First-principles data

orthorhombic CsBeAuS2 (Fmmm, #69)
functional: HSEsol
ΔE_f: -0.96 eV atom⁻¹

inverse spinel NiFe2O4 (Imma, #74)
functional: HSE06 hybrid DFT
magnetization M: 0.29 Bohr magnetons per atom
measured: NiFe2O4 (inverse spinel, Fd-3m): saturation moment per atom = 0.329 μB (extrapolated to 0 K)

monoclinic Ba(BF4)2 (C2/m, #12)
functional: r2SCAN+rVV10
mass per unit volume: 3.83 g/cm3
decomposition energy ΔE_d (compound minus competing phases): -91 meV/atom
cohesive energy: 5.53 eV atom⁻¹

tetragonal NaAlSi (P4/nmm, #129)
functional: r2SCANh
magnetization M: 0.00 Bohr magnetons per atom

rhombohedral LiLu2CuSe4 (R-3m, #166)
functional: r2SCAN meta-GGA
ΔE_f: -1.61 eV atom⁻¹

tetragonal TbPt4Cd3 (I4/mmm, #139)
functional: r2SCAN meta-GGA
remark: 4f moments left out
magnetization M: 0.00 Bohr magnetons per atom

ScZr2Ni9 (P63/mmc)
functional: r2SCAN meta-GGA
mass per unit volume: 8.23 g/cm3
decomposition energy ΔE_d (compound minus competing phases): 13 meV/atom
cohesive energy: 5.19 eV atom⁻¹
DOS at the Fermi level: 0.58 per eV per atom

orthorhombic Rb(ClO4)Ne (Cmcm, #63)
functional: DD-r2SCANH with spin-orbit coupling
calculated band gap: 11.24 eV

orthorhombic Ti3CoB2 (Amm2, #38)
functional: r2SCAN meta-GGA
ΔE_f: -0.67 eV atom⁻¹

hexagonal Gd2CI (P6_3/mmc, #194)
functional: r2SCAN meta-GGA
shear elastic modulus: 45 GPa
E: 110 GPa

hexagonal Pd3In (P6_3/mmc, #194)
functional: GGA-PBE
ΔE_f: -0.43 eV atom⁻¹
measured: Pd3In (I4/mmm): formation enthalpy = -212.6 kJ/mol (powder, 320 K, liquid-tin solution calorimetry)

monoclinic MnFeO2(OH)2 (P2_1, #4)
functional: r2SCAN+U
spin polarisation of the current along its most favourable direction: 0.0 %
maximal altermagnetic spin-splitting energy: 0.00 eV
mean altermagnetic band splitting: 0.000 eV
E(lowest non-altermagnetic order) − E(lowest altermagnetic order): -31.3 meV per magnetic atom